Benchmark for Na2Ti3O7 (P21/m)

### Volume
| source | value | notes |
|---|---|---|
| vdW-DF3-opt2 | 12.09 Å³/atom | calculated |
| HSE06 | 12.06 Å³/atom | calculated |
| RPBE | 12.85 Å³/atom | calculated |
| optB88-vdW | 12.19 Å³/atom | calculated |
| r2SCAN+D4 | 11.98 Å³/atom | calculated |
| PBE | 12.42 Å³/atom | calculated |
| rVV10 | 12.4 Å³/atom | calculated |
| PBE0 | 12.05 Å³/atom | calculated |
| PBEsol | 12.01 Å³/atom | calculated |
| LDA | 11.56 Å³/atom | calculated |
| HSEsol | 11.78 Å³/atom | calculated |
| r2SCAN | 12.06 Å³/atom | calculated |
| the RPA on the volume (on PBEsol's orbitals) | 12.09 Å³/atom | calculated |
| rev-vdW-DF2 | 12.16 Å³/atom | calculated |
| experiment | 12.16 Å³/atom | diffraction |

### Formation energy
| source | value | notes |
|---|---|---|
| rev-vdW-DF2 | -2.929 eV/atom | calculated |
| PBEsol | -2.83 eV/atom | calculated |
| PBE0 | -2.91 eV/atom | calculated |
| PET-OMat (a learned potential that was trained on PBE), at its own relaxed structure and not DFT's | -2.758 eV/atom | calculated |
| r2SCAN+D3 | -3.04 eV/atom | calculated |
| LDA | -3.071 eV/atom | calculated |
| MS2 | -2.878 eV/atom | calculated |
| revPBE+D3 | -2.71 eV/atom | calculated |
| PBE | -2.772 eV/atom | calculated |
| r2SCAN | -3.019 eV/atom | calculated |
| r2SCAN+rVV10 | -3.058 eV/atom | calculated |
| HSE06 | -2.892 eV/atom | calculated |
| MACE-MPA-0 (a learned potential that was trained on PBE), at its own relaxed structure and not DFT's | -2.703 eV/atom | calculated |
| r2SCAN0 | -3.082 eV/atom | calculated |
| experiment | -3489.5 kJ/mol, or -3.0138 eV/atom | formation enthalpy, 298 K |
| experiment | -3482 kJ/mol, or -3.007 eV/atom | formation enthalpy, 298 K, Kubaschewski's thermochemical tables |

### Density
| source | value | notes |
|---|---|---|
| r2SCAN+U | 3.44 g/cm³ | calculated |
| r2SCANh | 3.49 g/cm³ | calculated |
| HSE06 | 3.46 g/cm³ | calculated |
| r2SCAN | 3.46 g/cm³ | calculated |
| PBEsol | 3.47 g/cm³ | calculated |
| r2SCAN+rVV10 | 3.5 g/cm³ | calculated |
| experiment | 3.507 g/cm³ | - |
| experiment | 3.425 g/cm³ | 298 K |

### Band gap
| source | value | notes |
|---|---|---|
| DD-RSH-CAM, on the r2SCAN structure | 6.46 eV | calculated |
| PBE0 | 5.65 eV | calculated |
| HSE06 | 4.83 eV | calculated |
| GLLB-SC, on the r2SCAN structure | 5.40 eV | calculated |
| HSE06, on the r2SCAN structure | 4.82 eV | calculated |
| PBEsol with ACBN0's U's, on the r2SCAN structure | 4.19 eV | calculated |
| PBE | 3.08 eV | calculated |
| PBEsol | 3.16 eV | calculated |
| LDA | 3.18 eV | calculated |
| r2SCAN+D3 | 3.59 eV | calculated |
| vdW-DF-cx | 3.14 eV | calculated |
| TASK, on the r2SCAN structure | 3.99 eV | calculated |
| r2SCAN+U | 3.73 eV | calculated |
| BLYP | 2.95 eV | calculated |
| experiment | 3.7 eV | optical gap, pristine, undoped, UV-vis diffuse reflectance |